First-principles data

Crystal; Symmetry; System; Functional; Remark; Result; expt.
scandium indium gallium oxide ScInGa2O6; P-3m1, #164; (10-10) face, t_film = 11.5 Å; DFT (PBEsol); -; surface energy 1.0 J/m^2; -
HfPtS2Te2; Pm, #6; 2D sheet, 1 ML; DFT (PBEsol); -; electronic density of states near the Fermi level (within about 0.2 eV) 0.308 states/eV per atom; -
magnesium cadmium zinc telluride MgCdZnTe3; P3m1, #156; (11-20) face, t_film = 9.1 Å; DFT (PBE); -; surface energy 0.2 J/m^2; -
indium aluminum oxide InAl3O6; R3, #146; oxygen-site nitrogen (3-fold site), 16.7% N substitution; DFT (PBE); -; "cell length a 5.030 angstrom; lattice parameter c 13.55 angstrom; average nearest-neighbor distance at the 3-coordinate dopant site 1.998 angstrom; volume change per atom 2.542 %"; -
WMoSe2Te2; P-6m2; neutral Se-on-W antisite, 24-atom cell; rVV10; -; "average displacement of first-nearest-neighbor atoms away from the defect site 0.123 angstrom; maximum host-atom displacement Δr_max 0.187 angstrom"; -
vanadium nitride V2N; I41/amd, #141; (110) face, t_film = 7.0 Å; vdW-DF2; -; electronic density of states near the Fermi level (within about 0.2 eV) 0.958 states/eV per atom; -
aluminum nitride AlN; P-6m2, #187; -; DFT-LDA; doubtful: it relaxed to a cell whose proportions differ from the given one's by over 8%; average volume per atom 11 A^3/atom; AlN (P63mc): volume 10.43 Å³/atom (diffraction)
SnGe7; Amm2; neutral Sn vacancy, 32-atom cell, Sn-rich; r2SCAN+rVV10; doubtful: it includes the strain energy of another functional's geometry; defect formation enthalpy ΔH_f 2.4 eV; -
Cu2O; Pn-3m; (111) surface, 4.9 Å film; DFT (PBEsol); -; EA 4.4 eV; Cu2O (cuprite, Pn-3m): electron affinity 3.1 eV (300 K, approximate value)
C2Ge3Si5 (100); I-4m2, #119; t_film = 7.1 Å; DFT-LDA; -; work function φ 4.8 eV; -
tantalum titanium oxide TaTiO4; Cmmm, #65; (010) face, t_film = 6.8 Å; DFT (PBE); -; max. atomic spin moment m_s 0.742 μ_B; -
zinc-blende CdS (110); F-43m, #216; t_film = 6.2 Å; r2SCAN meta-GGA; -; theoretical lowest direct bandgap 2.156 eV; bulk CdS (cubic, F-43m): band gap 2.5 eV (direct)